Calculated properties

When the (100) surface of NiPdSi2 in P21 (4.5 Å film) is calculated with PBEsol, the surface energy is 1.0 J/m2. We ran PBE on orthorhombic ordered GaSe₀.₅S₀.₅ in No. 31 and found that its volume is 26 Å³/atom. We ran PBE on rhombohedral InBNAs(112̄0) surface in No. 160 (3.5 Å slab) and found that its electron affinity is 3.3 eV. We ran PBE on AgAl in I41/amd and found that its volume is 17 Å³/atom. When AgAl (R-3m) is measured, the volume is 17.18 Å³/atom (diffraction). We ran WC on monoclinic CSi₇ in No. 8 and found that its theoretical band gap is 0.0 eV. We ran r²SCAN on a neutral Sb vacancy (site 2 of 2) in NaSb in P21/c (32-atom cell) and found that its mean outward shift of the defect site's first shell of neighbours is -0.059 Å and its largest shift of a host atom is 0.348 Å. When orthorhombic TiPdSi₂(100) surface in No. 31 (3.9 Å slab) is calculated with PW91, the density of states within about 0.2 eV of the Fermi level is 0.688 states/eV per atom. We ran PBE on Sn substituting for Bi in Li2NbBiO6 in R-3 (1 in 4) and found that its net spin moment of the cell is 0.946 μB and its largest spin moment on one atom is 0.064 μB. We ran r²SCAN on a neutral C interstitial (Cᵢ) in rhombohedral Zr₃CN in No. 148 (30-atom cell, μi = μi(pure element)) and found that its defect formation energy is -1.7 eV. When triclinic HfNF in No. 2 is calculated with PBE, the mean electron mass is 1.07 m_e. When the (11-20) surface of Cu6Zn in R-3m (3.8 Å film) is calculated with PBEsol, the density of states within about 0.2 eV of the Fermi level is 0.353 states/eV per atom. We ran PBEsol on the (100) surface of WMoSi4 in C2/m (3.9 Å film) and found that its surface energy is 2.6 J/m2. When a neutral Li interstitial (Liᵢ) in tetragonal BaLiAgGeSe₄ in No. 82 (32 atoms/cell) is calculated with LDA, the theoretical widest gap near the Fermi level is 0.682 eV and the theoretical gap between filled and empty levels is 0.000 eV. When a neutral Mn vacancy in MnSO4 in Cmcm (36-atom cell) is calculated with PBEsol, the theoretical widest gap near the Fermi level is 0.939 eV and the theoretical gap between filled and empty levels is 0.000 eV. When a slab cut parallel to the (101̄0) plane of Sc₂Al (film thickness ~13 Å) is calculated with PBE, the density of states within about 0.2 eV of the Fermi level is 1.003 states/eV per atom. When the (100) surface of IrPtSi2 in Pmn21 (7.1 Å film) is calculated with MS2 (remark: doubtful: it includes the strain energy of another functional's geometry), the surface energy is 2.2 J/m2. When monoclinic Co₃Ni₂ in No. 12 is calculated with PBEsol, the shortest distance between two atoms is 2.424 Å. When a free-standing 2D crystal of trigonal SnSTe in No. 156 (layer count 2) is calculated with r2SCAN+D3(BJ), the mean distance to the nearest neighbour is 2.727 Å, the height between the outermost atoms is 9.286 Å and the mean spacing of the layers is 5.916 Å. We ran PBE+D3(BJ) on a sheet of WMoSe4 in Pmma (3 layers) and found that its mean distance to the nearest neighbour is 2.530 Å, its height between the outermost atoms is 16.15 Å and its mean spacing of the layers is 6.392 Å. When monoclinic InGaAlN₃(010) surface in No. 8 (9.7 Å slab) is calculated with PET-OMat-S (machine-learned potential), the surface energy is 1.6 J/m2. When a Li-on-Na substitution (LiNa) in monoclinic Na₂Zn₂S₃ in No. 14 (sublattice concentration 1/8) is calculated with PBE0@PBE, the theoretical widest gap near the Fermi level is 4.024 eV and the theoretical gap between filled and empty levels is 4.024 eV. In the lab, undoped Na2Zn2S3 (C2/c) shows a band gap of 3.6 eV (powder, diffuse reflectance). We ran r2SCAN+rVV10 on monoclinic ordered SnS₀.₅Se₁.₅ in No. 6 (remark: doubtful) and found that its mean electron mass is 0.29 m_e. When monoclinic ordered Ge₀.₇₅Si₀.₂₅O₂ in No. 5 is calculated with MACE-MPA-0 (machine-learned potential), the energy of formation is -2.1 eV/atom. When cubic Zr₄CuAuSe₈ in No. 216 is calculated with r²SCAN (remark: doubtful), the density of states within about 0.4 eV of the Fermi level is 0.382 states/eV per atom.